{"compound": "Ba2AgO6I", "space_group": "Fm-3m", "system": "at 3 GPa", "method": "PBE", "theoretical bandgap energy [eV]": 0.00}
{"compound": "InGaP₂", "space_group": "P3m1", "method": "HSE06@PBE", "theoretical bandgap energy [eV]": 1.34, "measured": "InGaP2 (alloy, F-43m): band gap 1.9 eV (295 K)"}
{"compound": "GaAl₂P₃", "space_group": "P3m1", "method": "GLLB-SC", "theoretical bandgap energy [eV]": 2.74}
{"compound": "rock-salt LiI", "system": "-1% (001) biaxial strain", "method": "PBEsol", "theoretical bandgap energy [eV]": 4.28, "measured": "unstrained LiI (Fm-3m): band gap 5.9 eV"}
{"compound": "SnGeSi2O8", "space_group": "Pmmm", "method": "r²SCAN", "theoretical bandgap energy [eV]": 3.20}
{"compound": "Sn₇Si", "space_group": "P3m1", "system": "+1.5% (0001) biaxial strain, out-of-plane dimension fixed", "method": "PBEsol", "theoretical bandgap energy [eV]": 0.00}
{"compound": "ZrPdAuIn", "space_group": "P4mm", "system": "lattice fixed to that of ZrNiAuIn", "method": "PBE", "theoretical bandgap energy [eV]": 0.00}
{"compound": "In₃Ga₂As₂Sb₃", "space_group": "Cm", "system": "[100] axis strained uniaxially by +1.5%", "method": "PBEsol", "theoretical bandgap energy [eV]": 0.00}